Calculated properties

formula; symmetry; functional; result; experimental value
IrLiK2H6; P-3m1, no. 164; r2SCAN shifted to the HSE06 gap; "static refractive index n(0) 1.74; electronic contribution to the dielectric constant 3.04; refractive index at a wavelength of 589 nm 1.78; long-wavelength birefringence 0.047; birefringence at 589 nm 0.054; V-number 29"; -
BaZn2(BO3)2; P212121; r2SCAN shifted to the HSE06 gap; "static refractive index n(0) 1.71; electronic contribution to the dielectric constant 2.93; refractive index at a wavelength of 589 nm 1.73; long-wavelength birefringence 0.029; birefringence at 589 nm 0.031; V-number 57"; -
K2Er4Cu4S9; C2/m; r2SCAN shifted to the HSE06 gap; "static refractive index n(0) 2.47; electronic contribution to the dielectric constant 6.08; refractive index at a wavelength of 589 nm 2.65; long-wavelength birefringence 0.106; birefringence at 589 nm 0.153; direct absorption edge (α = 1 μm⁻¹) 2.94 eV"; -
Ba6Bi3Sb; P21/c; r2SCAN shifted to the HSE06 gap + SOC; "static refractive index n(0) 3.06; electronic contribution to the dielectric constant 9.36; refractive index at a wavelength of 589 nm 3.32; long-wavelength birefringence 0.094; birefringence at 589 nm 0.230; direct absorption edge (α = 1 μm⁻¹) 1.01 eV"; -
Mn4P6ON12; I-43m, no. 217; r2SCAN shifted to the HSE06 gap; "static refractive index n(0) 1.99; electronic contribution to the dielectric constant 3.98; refractive index at a wavelength of 589 nm 2.03; V-number 38; direct absorption edge (α = 1 μm⁻¹) 4.65 eV; computed energy difference ΔE (absorption onset minus band gap) 0.35 eV"; -
NiBa2Te4O10Cl2; P-1, no. 2; r2SCAN+U shifted to the HSE06 gap; "static refractive index n(0) 1.93; electronic contribution to the dielectric constant 3.73; refractive index at a wavelength of 589 nm 1.98; long-wavelength birefringence 0.150; birefringence at 589 nm 0.167; V-number 29"; -
AgAcS2; P-42_1m, no. 113; r2SCAN+rVV10 shifted to the HSE06 gap; "static refractive index n(0) 2.41; electronic contribution to the dielectric constant 5.80; refractive index at a wavelength of 589 nm 2.56; long-wavelength birefringence 0.115; birefringence at 589 nm 0.138; direct absorption edge (α = 1 μm⁻¹) 2.80 eV"; -
ZrSnSeS3; Pmn21; r2SCAN+rVV10 shifted to the HSE06 gap; "static refractive index n(0) 2.93; electronic contribution to the dielectric constant 8.60; refractive index at a wavelength of 589 nm 3.34; long-wavelength birefringence 0.413; birefringence at 589 nm 0.771; direct absorption edge (α = 1 μm⁻¹) 1.50 eV"; -
HfSe2; R-3m; r2SCAN+rVV10 shifted to the HSE06 gap; "static refractive index n(0) 3.00; electronic contribution to the dielectric constant 8.99; refractive index at a wavelength of 589 nm 3.75; long-wavelength birefringence 0.533; birefringence at 589 nm 1.113; direct absorption edge (α = 1 μm⁻¹) 2.23 eV"; HfSe2 (P-3m1): refractive index = 2.84, electronic permittivity = 8.05 (in the basal plane, infrared reflectivity)
Sm3Tb5N8; R-3m; r2SCAN shifted to the HSE06 gap; "static refractive index n(0) 3.35; electronic contribution to the dielectric constant 11.2; refractive index at a wavelength of 589 nm 2.81; long-wavelength birefringence 0.006; birefringence at 589 nm 0.006; direct absorption edge (α = 1 μm⁻¹) 0.91 eV"; -
Ti3Y4O12; P-1, no. 2; r2SCAN shifted to the HSE06 gap; "static refractive index n(0) 2.05; electronic contribution to the dielectric constant 4.20; refractive index at a wavelength of 589 nm 2.10; long-wavelength birefringence 0.088; birefringence at 589 nm 0.098; V-number 32"; -
CaBiGaB2O7; Cmm2; r2SCAN shifted to the HSE06 gap + SOC; "static refractive index n(0) 1.99; electronic contribution to the dielectric constant 3.96; refractive index at a wavelength of 589 nm 2.04; long-wavelength birefringence 0.065; birefringence at 589 nm 0.074; V-number 26"; -
NpK5S6; C2/m, no. 12; r2SCAN shifted to the HSE06 gap + SOC; "static refractive index n(0) 2.19; electronic contribution to the dielectric constant 4.78; refractive index at a wavelength of 589 nm 2.30; long-wavelength birefringence 0.018; birefringence at 589 nm 0.036; direct absorption edge (α = 1 μm⁻¹) 1.71 eV"; -
Mg2TiO4 (dimagnesium titanate); C2, no. 5; r2SCAN shifted to the HSE06 gap; "static refractive index n(0) 1.93; electronic contribution to the dielectric constant 3.71; refractive index at a wavelength of 589 nm 1.97; long-wavelength birefringence 0.038; birefringence at 589 nm 0.043; V-number 31"; Mg2TiO4 (cubic, Fd-3m): refractive index = 1.959 (at 589 nm)
quartz-type BPO4; P3121; r2SCAN shifted to the HSE06 gap; "static refractive index n(0) 1.62; electronic contribution to the dielectric constant 2.62; refractive index at a wavelength of 589 nm 1.63; long-wavelength birefringence 0.009; birefringence at 589 nm 0.009; V-number 100"; "refractive index = 1.642 (quartz type, at 589 nm); BPO4 (I-4): size of the birefringence = 0.0052 (at 1014 nm); BPO4 (tetragonal I-4): electronic permittivity = 2.7 (single crystal, in the basal plane, 300 K, FTIR reflectivity)"
BaAgBiS3; P21/m; r2SCAN shifted to the HSE06 gap + SOC; "static refractive index n(0) 2.83; electronic contribution to the dielectric constant 8.03; refractive index at a wavelength of 589 nm 3.26; long-wavelength birefringence 0.137; birefringence at 589 nm 0.227; direct absorption edge (α = 1 μm⁻¹) 1.83 eV"; -
TlCuAsO4; C2/c; r2SCAN shifted to the HSE06 gap; "static refractive index n(0) 1.92; electronic contribution to the dielectric constant 3.69; refractive index at a wavelength of 589 nm 1.98; long-wavelength birefringence 0.128; birefringence at 589 nm 0.169; V-number 19"; -
SrCo2(PO4)2; P-1; r2SCAN+U shifted to the HSE06 gap; "static refractive index n(0) 1.72; electronic contribution to the dielectric constant 2.96; refractive index at a wavelength of 589 nm 1.74; long-wavelength birefringence 0.033; birefringence at 589 nm 0.036; V-number 57"; -
MnNa5S4; Pmmn, no. 59; r2SCAN shifted to the HSE06 gap; "static refractive index n(0) 2.10; electronic contribution to the dielectric constant 4.40; refractive index at a wavelength of 589 nm 2.24; long-wavelength birefringence 0.210; birefringence at 589 nm 0.351; direct absorption edge (α = 1 μm⁻¹) 1.20 eV"; -
CoTaGe; F-43m, no. 216; r2SCAN shifted to the HSE06 gap; "static refractive index n(0) 4.14; electronic contribution to the dielectric constant 17.2; refractive index at a wavelength of 589 nm 5.04; direct absorption edge (α = 1 μm⁻¹) 2.29 eV; computed energy difference ΔE (absorption onset minus band gap) 0.52 eV; direct absorption edge (α = 10 μm⁻¹) 2.47 eV"; -
V2O3F; Amm2, no. 38; r2SCAN+U shifted to the HSE06 gap; "static refractive index n(0) 2.53; electronic contribution to the dielectric constant 6.38; refractive index at a wavelength of 589 nm 3.56; long-wavelength birefringence 0.231; birefringence at 589 nm 0.766; direct absorption edge (α = 1 μm⁻¹) 2.10 eV"; -
C16H12CdN2O8; P2/c, no. 13; r2SCAN+rVV10 shifted to the HSE06 gap; "static refractive index n(0) 1.70; electronic contribution to the dielectric constant 2.88; refractive index at a wavelength of 589 nm 1.73; long-wavelength birefringence 0.273; birefringence at 589 nm 0.305; V-number 26"; -
MnTl3K4O8; C2/m, no. 12; r2SCAN shifted to the HSE06 gap; "static refractive index n(0) 2.05; electronic contribution to the dielectric constant 4.21; refractive index at a wavelength of 589 nm 2.14; long-wavelength birefringence 0.237; birefringence at 589 nm 0.275; direct absorption edge (α = 1 μm⁻¹) 2.65 eV"; -
CuSmSrTe3; Cmcm, no. 63; r2SCAN+rVV10 shifted to the HSE06 gap; "static refractive index n(0) 2.88; electronic contribution to the dielectric constant 8.32; refractive index at a wavelength of 589 nm 3.34; long-wavelength birefringence 0.082; birefringence at 589 nm 0.085; direct absorption edge (α = 1 μm⁻¹) 1.62 eV"; -